At the r2SCAN level, TlAl3B4O12 [R32] shows an electronic part of the relative permittivity at the r²SCAN level of 3.56.
According to r2SCAN, LaBN [Cmcm] has a mean atomic volume of 14 Å³/atom.
According to r2SCAN+rVV10, AgSb2Se3Br [C2/m] has a wavenumber of the lowest optical phonon at the Γ point of 25 cm^-1 and a frequency of the highest optical mode at the Γ point (LO–TO splitting included) of 208 cm^-1.
At the r2SCAN, Reuss's bound at 300 K level, zinc-blende BeSe [F-43m] shows a bulk modulus in the Reuss approximation at T = 300 K from the r2SCAN meta-GGA of 76.7 GPa. Experiment gives it a bulk modulus of 92.2 GPa (zinc blende (B3), powder, 300 K).
According to r2SCAN+rVV10, CuAg4I4Br [I-4] has a pressure coefficient of the mean refractive index of 18.97 10⁻³ per GPa, a max. stress optical coefficient (SOC) of 166.1 per TPa, a highest AO figure of merit for longitudinal acoustic waves of 49.33 10⁻¹⁵ s³/kg and a maximum Brillouin figure of merit n⁷p²/(ρv) of 849.5 10⁻⁹ m² s/kg.
According to r2SCAN+rVV10, Hg5SbTe4 [I-4m2] has a ΔE_f of -0.1 eV atom⁻¹.
At the r2SCAN level, PtCo2SrO6 [Cmmm] shows a net magnetization of 0.2 μ_B/atom.
At the r2SCAN level, In2NbS2 [R3m] shows a crystallographic density D_x of 5.78 g/cm3, a ΔE vs. competing phases of -5 meV/atom, an E_coh of 4.27 eV atom⁻¹ and a density of states at the Fermi level of 0.25 per eV per atom.
At the PBE level, LuNiIrB [C2] shows a calculated E_g of 0.0 eV.
At the r2SCAN level, chalcopyrite SnZnP2 [I-42d] shows a conduction-band effective mass of 0.11 m₀.
At the r2SCAN+D4 level, HgBr2 [R-3m] shows a conduction-band effective mass of 0.29 m₀.
At the r2SCAN+rVV10 level, BiBaI [P4/nmm] shows a net magnetization of 0.0 μ_B/atom.
According to anisotropic Eliashberg theory in PBEsol, BiPbTl [P-6m2] has an anisotropic Eliashberg T_c of 4.0 K.
At the r2SCAN+rVV10 level, InCsSBr2 [Pnma] shows a ΔE_f of -1.4 eV atom⁻¹.
At the r2SCAN, from the Fermi surface level, CoScSi [Pnma] shows an average plasma frequency of 1.50 eV.
According to DD-r2SCANH with spin-orbit coupling, SnNaP [P63mc] has a DD-r2SCANH minimum direct gap minus fundamental gap of 0.81 eV.
At the r2SCAN level, α-PbO2-type SnO2 [Pbcn] shows a net magnetization of 0.0 μ_B/atom.
At the a relaxation time of 10 fs in r2SCAN with spin-orbit coupling level, zinc-blende CuCl [F-43m] (temperature: 600, doping: 21) shows a peak thermoelectric power factor (PF) for electrons at 600 K with a constant relaxation time of 10 fs of 5.9 μW/(cm K²) and a p-type power factor maximised over carrier concentration at 600 K for a 10 fs scattering time of 46.4 μW/(cm K²).
According to r2SCAN, AlZn4Na [P-6m2] has a crystallographic density D_x of 5.04 g/cm3, a ΔE vs. competing phases of 44 meV/atom, an E_coh of 1.79 eV atom⁻¹ and a density of states at the Fermi level of 0.31 per eV per atom.
According to r2SCAN+rVV10, Ca5Sb2O2 [P4/mmm] has a ΔE_f of -2.1 eV atom⁻¹.
At the r2SCAN level, T2 phase W5SiB2 (substrate: MgO(001)) shows a misfit strain for the best simple lattice match to MgO(001) of 1.8 %, a lattice mismatch strain on MgO(001) (best symmetry-preserving match) of 1.8 %, a lattice mismatch strain with MgO(001) for the best simple match that retains symmetry of 1.8 % and an area of the smallest interface cell matching the MgO(001) substrate to within 2% of 35 Å².
At the r2SCAN level, chlorargyrite (AgCl) shows an optical permittivity ε_opt of 4.52, a frequency of the lowest-lying optical mode of 115 cm^-1, a frequency of the highest optical mode at the Γ point (LO–TO splitting included) of 179 cm^-1 and a ν(Ag) for oscillation in unison with its own images of 70 cm^-1. As measured, AgCl (Fm-3m) has an electronic permittivity of 3.92 (298 K).
According to HSE06, Th2NaN3 [Immm] has a calculated minimum direct band gap of 2.33 eV.
At the r2SCAN level, LiPHF5 [P1] shows a net magnetization of 0.0 μ_B/atom.